Formula, Symmetry, System, experimental value, Functional, Remark, Result
chalcopyrite ZnSnAs2, I-42d, at 6 GPa, -, revPBE, without LO-TO splitting, top zone-centre optical mode 271 1/cm
ordered SnS0.5Se1.5, P-3m1, -1% biaxial strain in the (0001) plane, -, HSE06@PBE, -, calculated minimum direct band gap 1.625 eV
CoAg2Cu, P-6m2, -, -, r2SCAN, -, magnetic moment 0.50 μ_B/atom
Zn2V2SiO7, P-42_1m, -, -, r2SCAN, -, maximum site-projected spin moment 1.800 μB
Pb3SeO6, Cmcm, on the lattice of Pb3SO6, -, r2SCAN+rVV10, -, "⟨d_NN⟩ 1.954 angstrom; ⟨d_NN⟩ (Se site, 4-fold coordination) 1.642 angstrom"
SbSBr, Pnma, -, -, PBE+D3(BJ), -, CBM effective mass 0.38 mₑ
Mn2SnS4, Cmmm, -1.2% biaxial strain in the (001) plane, -, WC, -, maximum site-projected spin moment 4.215 μB
AlGa2P3, P3m1, on the lattice of AlGa2As3, -, PBEsol, -, second-order elastic constant C33 120.0 GPa; second-order elastic constant C44 40.75 GPa; isotropic Poisson ratio (VRH) 0.143; longitudinal wave velocity of the polycrystalline aggregate 5.859 km/s; shear sound speed (polycrystalline) 3.782 km/s; Debye temperature (elastic) 435.9 K
MnSnO3, R3c, +1% biaxial strain in the (0001) plane, unstrained MnSnO3 (R-3): volume 12.02 Å³/atom (diffraction), SevenNet-l3i5 (machine-learned potential), -, atomic volume 12.4 Å³/atom
TaVO5, Pm, -, -, HSEsol, -, calculated minimum direct band gap 2.466 eV
AlTaSe4, P-6m2, -, -, PBE, doubtful, density of electronic states g(E) within roughly 0.4 eV on either side of the Fermi level 0.685 states/eV per atom
vacancy-ordered double perovskite Rb2SnBr6, -, at 3 GPa, -, HSE06@PBE, -, calculated energy gap 1.82 eV
BaSnHf2O6, P4/mmm, -, -, PBEsol, without LO-TO splitting, top zone-centre optical mode 771 1/cm
Mg4As2Te, P4/mmm, on the lattice of Mg4As2Se, -, PBE+D4, -, density of electronic states g(E) within roughly 0.2 eV on either side of the Fermi level 0.440 states/eV per atom
L12 Fe3Ga, Pm-3m, spins alternating (111) planes, -, PBE, doubtful: it includes the strain energy of another functional's geometry, ΔE relative to the FM-initialized calculation 198.9 meV per Fe atom
TiNbO4, I-4m2, -, -, PBEsol, -, density of electronic states g(E) within roughly 0.2 eV on either side of the Fermi level 0.585 states/eV per atom; spin polarization P close to the Fermi level 55.05 %; maximum site-projected spin moment 0.390 μB
Ni4GePt, P-6m2, -, -, LDA (VWN), -, density of electronic states g(E) within roughly 0.2 eV on either side of the Fermi level 1.352 states/eV per atom
Bi2RuAlO6, Fm-3m, -, -, WC, -, density of electronic states g(E) within roughly 0.2 eV on either side of the Fermi level 0.435 states/eV per atom; spin polarization P close to the Fermi level -21.53 %
alpha-GeTe, -, +1.5% uniaxial strain along [11-20], "unstrained GeTe (rhombohedral, R3m): highest zone-centre phonon 122 cm⁻¹ (A1 mode, Raman)", PET-MAD-S 1.6 (machine-learned potential), without LO-TO splitting, top zone-centre optical mode 146 1/cm
TiNb2TaC4, P2/m, -, -, rSCAN, -, calculated energy gap 0.00 eV
YCoTeSe, P3m1, -, -, PBEsol, -, density of electronic states g(E) within roughly 0.2 eV on either side of the Fermi level 0.782 states/eV per atom; average v_F 2.890 10⁵ m/s
Zr2O3S, Pmm2, +2% biaxial strain in the (001) plane, -, PBE, -, unit-cell parameter a 4.036 angstrom; unit-cell parameter b 7.390 angstrom; c 6.908 angstrom; ρ_calc 4.231 g/cm³; ⟨d_NN⟩ 2.117 angstrom; shortest center-to-vertex distance in the S coordination polyhedron 2.586 angstrom
ordered Ta0.5Nb0.5VO5, Pm, +2.4% biaxial strain in the (100) plane, -, PBEsol, without LO-TO splitting, top zone-centre optical mode 941 1/cm
Sr2TiSnO6, P4/mmm, -, -, PBEsol, -, calculated minimum direct band gap 2.288 eV